First-principles data

* CaRu2BSn2 in P4/mmm: r2SCAN volume 18.4 Å³ per atom
* AgSbS2 in Pnma: PET-OMat-S (machine-learned potential) volume 24.6 Å³ per atom [measured: AgSbS2 (C2/c): volume 23.17 Å³/atom (diffraction)]
* Al3Ga2CuY3 in P-62m: r2SCAN+rVV10 volume 19.6 Å³ per atom
* SnMgSr2 in Fm-3m: PET-MAD-S 1.6 (machine-learned potential) volume 33.7 Å³ per atom
* Cs2MgSn in Cmcm: BEEF-vdW volume 50.8 Å³ per atom
* KCNSe in P21/c: PBEsol volume 24.3 Å³ per atom
* Zn3Mg3Se5O in R32: PBEsol+D3 volume 21.2 Å³ per atom
* Ag2SrTe2 in C2/c: r2SCAN+D3(BJ)-ATM volume 30.5 Å³ per atom
* HgVO3 in P-1: HSE06+D3(BJ) volume 14.3 Å³ per atom
* GaIn3Te4 in Cm: rev-vdW-DF2 volume 34.7 Å³ per atom
* Cu2RuTa in I4/mmm: r2SCAN volume 13.5 Å³ per atom
* Ni4Co in I4/m: SevenNet-0 (machine-learned potential) volume 10.9 Å³ per atom